Calculated properties

[hybrid DFT (HSE06)] CTi2 (space group I4_1/amd), Fe atom occupying a Ti lattice site, 1 in 16 (remark: doubtful: it includes the strain energy of another functional's geometry): substitution energy E_sub = 2.4 eV
[HSE06+D3(BJ)] AtBrMg (space group C2/m), Al atom occupying a Mg lattice site, 1 in 12: calculated largest gap near E_F = 1.715 eV, calculated energy separation between the highest filled and lowest empty states = 0.864 eV, net spin magnetic moment per cell = 1 Bohr magnetons, largest atomic spin magnetic moment = 0.400 Bohr magnetons
[DFT (LDA)] (110) AlIrPdZr surface (space group F-43m), 4.5 Å film (remark: doubtful: it includes the strain energy of another functional's geometry): γ_surf = 1.7 J m-2
[DFT (PBEsol)] (100) BiLiSr surface (space group P4/nmm), 12.0 Å film: mean NN distance = 2.975 Å, slab thickness d between the centres of the outermost atoms = 9.870 Å, smallest interatomic separation = 2.709 Å
[DFT (PBEsol)] Ge8SiC (space group Imm2): DOS within ~0.4 eV of E_F = 0.111 states/eV per atom
[hybrid DFT (HSE06)] Ir2CoAl (space group P3m1), (11-20) surface, 6.8 Å film (remark: doubtful): workfunction = 4.3 eV
[PET-MAD-S 1.6 (machine-learned potential)] Au2KRb (space group Amm2) (remark: without LO-TO splitting): top zone-centre optical mode = 113 cm-1
[DFT (r2SCAN)] (010) Fe2Nb2O7 surface (space group C2/m), 4.0 Å film: largest atomic spin magnetic moment = 3.475 Bohr magnetons
[DFT (PBEsol)] Ce2Ge2In (space group P4/mbm): crystallographic density D_x = 7.715 g cm⁻³, mean NN distance = 2.789 Å, cell parameter a = 7.329 Å, lattice constant c = 4.330 Å, avg. distance from Ce to its 15 NNs = 3.415 Å; vs observed: a = 7.563, c = 4.381 Å (diffraction)
[r2SCAN+SOC] Sb3SnTe6 (space group Cm), two-dimensional structure, 2 layers: workfunction = 4.9 eV
[hybrid DFT (HSE06)] GeTe4Zn2 (space group I-42m): cell parameter a = 6.163 Å, lattice constant c = 11.55 Å, crystallographic density D_x = 5.402 g cm⁻³, mean NN distance = 2.618 Å, smallest interatomic separation = 2.600 Å
[r2SCAN+rVV10] scheelite-type LuVO4 (space group I41/a), Ag substituting for V, 1 in 4: calculated largest gap near E_F = 1.061 eV, calculated energy separation between the highest filled and lowest empty states = 0.679 eV; vs observed: undoped LuVO4 (I41/amd): band gap 3.87 eV (luminescence excitation spectra)
[rVV10] γ-Cl2Pd (space group P2_1/c), two-dimensional structure, 4 layers: electron affinity = 5.9 eV
[DFT (PBEsol)] AlAsGa2P2 (space group P3m1), S atom occupying a P lattice site (site 3 of 4), 1 in 12: substitution energy E_sub = 0.5 eV
[hybrid DFT (HSE06)] (010) InZn3 surface (space group Cmcm), 12.6 Å film (remark: doubtful: it includes the strain energy of another functional's geometry): γ_surf = 0.4 J m-2
[DFT (r2SCAN)] ClIRb (space group P-1): cell parameter a = 4.624 Å, b = 4.648 Å, lattice constant c = 11.81 Å, crystallographic density D_x = 3.312 g cm⁻³, mean NN distance = 3.040 Å, smallest interatomic separation = 2.769 Å